Within LDA, Y₂In₃N₅ (space group Immm) is found to have a calculated band gap of 0.22 eV.
Ta₂CN (space group Imm2) (Imm2 ordering, 75% unlike pairs) was studied in r2SCAN, where its volume equals 11.1 Å³ per atom.
Within PET-OMat-S (machine-learned potential), KSc₃VP₄ (space group P4̄3m) (+2.4% (001) biaxial strain, out-of-plane dimension fixed) is found to have an energy relative to the unstrained cell of 9.665 meV/atom and a mean in-plane stress, positive in tension of 2.246 GPa.
SiSn (space group Fm3̄m) was studied in SevenNet-0 (machine-learned potential), where its volume equals 22.6 Å³ per atom.
Within PBEsol, Au₄PbSiSb₄ (space group Amm2) is found to have a lattice constant a of 14.11 Å, a lattice constant b of 3.104 Å, a lattice constant c of 11.39 Å, a density of 10.05 g/cm³ and a mean distance to the nearest neighbour of 2.641 Å.
Within LDA, TiV3O8 (space group P2/m) (remark: doubtful: it includes the strain energy of another functional's geometry) is found to have a formation energy of -2.85 eV per atom.
Within AM05, Ca₄IBr₇ (space group Cm) is found to have a formation energy of -2.11 eV per atom.
Within EAM (force field), Zr₃Ag (space group Pm3̄m) ((001) plane strained biaxially by -1%) is found to have an energy relative to the unstrained cell of 1.048 meV/atom and a mean in-plane stress, positive in tension of -0.802 GPa.
Ga₃AlN₄ (space group Pm) (under 16 GPa pressure) was studied in LDA, where its volume equals 10.2 Å³ per atom.
Within PET-OMAD-S+D3(BJ) (machine-learned potential), Cd₃SeTe₂ (space group P3m1) is found to have a volume of 31.0 Å³ per atom.
In₂GaSe₃ (space group C2/m) ((001) plane strained biaxially by -3%) was studied in LDA, where its volume equals 24.6 Å³ per atom.
graphite (carbon) (space group P6₃/mmc) ((0001) plane strained biaxially by +3%) was studied in LDA, where its energy relative to the unstrained cell equals 55.99 meV/atom and its mean in-plane stress, positive in tension equals 33.98 GPa.
Within rSCAN, a 2D sheet of GaSbSeTe₂ (remark: doubtful) is found to have an ionization energy of 4.91 eV.
Within PBE, ScInN₂ (space group C2/m) is found to have a formation energy of -0.75 eV per atom.
Within PBE+D3(BJ), HfTaSe₄ (space group C2/m) is found to have a density of states within about 0.2 eV of the Fermi level of 0.348 states/eV per atom.
ScAlO₃ (scandium orthoaluminate) (space group R3) ((0001) plane strained biaxially by -0.5%) was studied in LDA, where its calculated band gap equals 4.34 eV.
Within PET-MAD-S 1.6 (machine-learned potential), B12PbGe (space group P4/mmm) is found to have a shear modulus (Hill average) of 53.31 GPa, a Young's modulus (Hill average) of 142.9 GPa, an elastic constant C11 of 369.7 GPa, an elastic constant C12 of 43.66 GPa, an elastic constant C13 of 39.26 GPa and an elastic constant C33 of 363.4 GPa.
CoNiCu (space group P3m1) ((101̄0) plane strained biaxially by -0.75%) was studied in PET-OMat-S (machine-learned potential), where its volume equals 11.0 Å³ per atom.
VPtTe₄ (space group P2/m) ((001) plane strained biaxially by +2.4%) was studied in PBEsol, where its volume equals 25.4 Å³ per atom.
Within PBE, MgAl2 (space group Fd-3m) (+1.5% biaxial strain in the (001) plane) is found to have a volume of 19.2 Å³ per atom.
Within PBEsol, half-Heusler niobium iron antimonide is found to have a bulk modulus of 184 GPa.
Within HSE06@PBE, MgZnO₂ (space group P3m1) is found to have a calculated smallest direct gap of 3.599 eV. As measured, MgZnO2 (alloy, P63mc) has a band gap of 4.5 eV (film).
Within GFN1-xTB (tight binding), rock-salt VN (space group Fm-3m) is found to have a volume of 8.3 Å³ per atom. In the lab, it shows a volume of 8.82 Å³/atom (293 K, diffraction).
TiNbSe4 (space group P-4m2) was studied in PBE, where its volume equals 21.9 Å³ per atom.